formula  space group  expt.  functional  result
LiBeSnF₅  C2/m  -  r2SCAN+rVV10  calculated minimum vertical gap between the valence and conduction bands 2.81 eV
TiNbAu  P4/nmm  -  phonons alone in PBEsol, at 300 K  electronic mean free path ℓ at T = 300 K 4.0 nm
FeOsP₈  C2  -  DFT-r2SCAN  largest principal effective mass of holes 1.066 mₑ; VB1–VB2 splitting at the VBM 1.14 eV; Nv*K* (electrons) 3.8
hexagonal BaAl₂Si₂O₈  P-3c1  BaAl2Si2O8 (P21/c): volume = 14.31 Å³/atom (diffraction)  DFT-PBEsol  cell volume per atom 14.6 Å^3/atom
WO₂I₂  Imm2  WO2I2 (phase not stated): density = 6.39 g/cm³  r2SCAN+rVV10  mass per unit volume 6.36 g/cm³; crystal binding energy relative to isolated atoms 4.75 eV per atom
LiZnCoF₆  P4₂nm  -  r2SCAN+U  calculated band gap Eg 2.17 eV
HgPtSeS  Cm  -  DFT-HSE06  total magnetic moment per atom 0.00 μB per atom
SeO2  Pmc21  SeO2 (selenolite, tetragonal, P42/mbc): density = 4.161 g/cm³ (299 K, X-ray diffraction)  DFT-r2SCAN  mass per unit volume 3.72 g/cm³; decomposition energy ΔEd (compound minus competing phases) 42 meV per atom; crystal binding energy relative to isolated atoms 3.40 eV per atom
TbPd₂Ge₂  I4/mmm  -  DFT-r2SCAN  cell volume per atom 18.2 Å^3/atom
PdTe2  P-3m1  volume = 23.90 Å³/atom (113 K, diffraction)  vdW-DF-cx  cell volume per atom 24.1 Å^3/atom
In5Cr3O12  I213  -  a calculation of effective masses (r2SCAN on HSE06's structure, without spin-orbit coupling)  average hole effective mass 32.34 mₑ; lowest hole effective mass in any crystal direction 32.34 mₑ; largest principal effective mass of holes 32.34 mₑ; density of states effective mass of holes mdh 15.71 mₑ; VB1–VB2 splitting at the VBM 0.10 eV; minimum VB1–VB2 splitting over states near the VBM 0.00 eV
Hf₂S₃  C2/m  -  DFT-r2SCAN  cell volume per atom 19.8 Å^3/atom
Tl2FeIF4  Amm2  -  DFT-r2SCAN  mass per unit volume 6.57 g/cm³; decomposition energy ΔEd (compound minus competing phases) 35 meV per atom; crystal binding energy relative to isolated atoms 3.68 eV per atom
Hg2AsI  Pmma  -  r2SCAN+D4  DOS effective mass of electrons mde 0.10 mₑ; minimum interband spacing to the next-higher band over near-edge electron states 0.87 eV; effective electron mass mn* in the direction of lowest mass 0.05 mₑ; m*e along the heaviest axis 0.18 mₑ; interband spacing to the next-higher band at the electron band edge 0.98 eV; density of states effective mass of holes mdh 2.66 mₑ
NaPd  P-6m2  -  phonons alone in PBEsol, at 300 K  electronic mean free path ℓ at T = 300 K 38.0 nm
HfNbHS4  P63/mmc  -  r2SCAN+D4  lowest hole effective mass in any crystal direction 0.31 mₑ; VB1–VB2 splitting at the VBM 0.00 eV; average in-plane hole effective mass 0.31 mₑ